Calculated properties

formula; symmetry; case; method; remark; result; measured
NiMoSi; No. 216; (110) face, slab thickness = 5.9 Å; PBE; -; magnetization M 0.2 μ_B/atom; -
AlBNP; No. 156; neutral B_P center, 36-atom supercell, -1% in-plane biaxial strain, (0001)-oriented in the ordered crystal's frame; HSE03; doubtful; "total spin magnetic moment of the cell 0.500 Bohr magnetons; highest spin moment of any atom 0.091 Bohr magnetons"; -
NaAg3Ta2Sb2O12; R3; -; PBEsol; -; effective mass of electrons 0.48 mₑ; -
Ti5TaC4Si2; No. 156; -; PBEsol; -; electronic density of states near the Fermi level (within about 0.4 eV) 0.298 states/eV per atom; -
ordered GeSe0.5Te0.5; No. 8; (010) face, slab thickness = 10.1 Å; PBEsol; -; CBM depth below vacuum 4.2 eV; -
In2AsBi; P4mm; -; PBEsol+D3; -; calculated Eg 0.0 eV; -
Ni2CoTiSi2; No. 26; (010) face, slab thickness = 20.5 Å; LDA; -; electronic density of states near the Fermi level (within about 0.2 eV) 0.797 states/eV per atom; -
AlNiCoRu; No. 216; (110) face, slab thickness = 4.1 Å; PBEsol; -; "average nearest-neighbor distance 2.435 angstrom; slab thickness between the outermost nuclei 2.541 angstrom; shortest interatomic distance d_min 2.403 angstrom"; -
Al4CuRu; No. 123; neutral v_Ru center, calculated in a cell of 24 atoms; PBEsol; -; "mean outward relaxation of the nearest neighbours around the defect -0.055 angstrom; largest host-atom relaxation distance 0.064 angstrom"; -
cubic strontium chloride; -; Se_Cl center, x_Se = 25%; HSE06; doubtful: the k-mesh, or the interpolation on it, may be too coarse; "calculated largest gap near EF 4.243 eV; total spin magnetic moment of the cell 0.333 Bohr magnetons; highest spin moment of any atom 0.175 Bohr magnetons"; undoped SrCl2 (Fm-3m): band gap 7.5 eV (Cl K and L2)
alpha-tin monoxide; -; -0.75% biaxial strain in the (001) plane; PBE+D3(BJ); -; "lattice parameter a 3.808 angstrom; length of lattice vector c 4.780 angstrom"; unstrained SnO (litharge type (B10), P4/nmm): a = 3.796 Å
ordered TiSi0.5Ge0.5; No. 12; (010) face, slab thickness = 5.4 Å; r2SCAN; -; specific surface energy 1.7 J/m2; -